Compound & Space group & Case & Method & Remark & Result & expt. \\
\hline
C₄H₇I₂NS₂ & Cc, #9 & - & PBEsol+D3 & - & V/N 13.9 Å³ per atom & volume 15.58 Å³/atom (293 K, diffraction) \\
trirutile-type MgBi₂O₆ & - & ε = +3% along [110], all other strain components zero & HSE06 hybrid DFT & - & computed VBM–CBM gap 0.90 eV & unstrained MgBi2O6 (P42/mnm): band gap 1.8 eV (powder, optical band gap) \\
Hg2 Te7 Zn5 & I4̄m2, #119 & - & HSE06 hybrid DFT & - & V/N 30.7 Å³ per atom & - \\
Br1 C1 N1 & Pmmn, #59 & under 1.5 GPa pressure & TASK & doubtful & electron effective mass m* 1.07 mₑ & - \\
Ir1 P1 Te1 & P2₁/c, #14 & - & revTPSS & - & heat of formation -0.46 eV per atom & - \\
Ge4Si3C & R3m & - & v2-sregTM & - & computed VBM–CBM gap 0.00 eV & - \\
Sr4As2ClBr & P2/m & P2/m order with 46% unlike pairs & rSCAN & - & computed VBM–CBM gap 1.72 eV & - \\
Ba5Bi2OSe & P4/mmm & - & HSE06 hybrid DFT & - & C33 64.44 GPa; C44 17.75 GPa; VRH Poisson's ratio 0.249; isotropic aggregate VP 3.264 km/s; transverse sound velocity vt of the polycrystalline aggregate 1.887 km/s; Debye temperature (elastic) 185.6 K & - \\
As1 Cs1 Cu1 & C2/m, #12 & under biaxial strain of -1.5% in the (100) plane & DFT-LDA & - & DOS near EF (about ±0.2 eV) 0.702 states/eV per atom & - \\
Co1 Ga4 Pt1 Sc2 & Amm2, #38 & - & DFT (PBEsol) & - & computed VBM–CBM gap 0.00 eV & - \\
C6H17AsN2O5 & P-1 & - & ωB97X & - & computed Eg^dir 10.38 eV & - \\
Hf1 Li1 Pb1 Rh1 & F4̄3m, #216 & - & r2SCAN meta-GGA & - & heat of formation -0.54 eV per atom & - \\
Cu2 O2 Sr1 & I4₁/amd, #141 & under biaxial strain of +1% in the (001) plane & rigid-ion Morse (force field) & doubtful: it relaxed to a cell whose proportions differ from the given one's by over 8% & strain energy 0.778 meV/atom; average in-plane normal stress (+ tensile, − compressive) 0.891 GPa & - \\
Cd1 Pb3 Se4 & P4/mmm, #123 & under biaxial strain of -2% in the (100) plane & DFT (PBEsol) & - & strain energy 6.964 meV/atom; average in-plane normal stress (+ tensile, − compressive) -2.110 GPa & - \\
Cs1 Hg1 N3 O6 & R3, #146 & under biaxial strain of -1.5% in the (0001) plane & HSEsol & - & computed VBM–CBM gap 2.48 eV & - \\
C₃H₂₀N₄O₁₀ & Fmm2, #42 & - & rVV10 & - & computed VBM–CBM gap 4.46 eV & - \\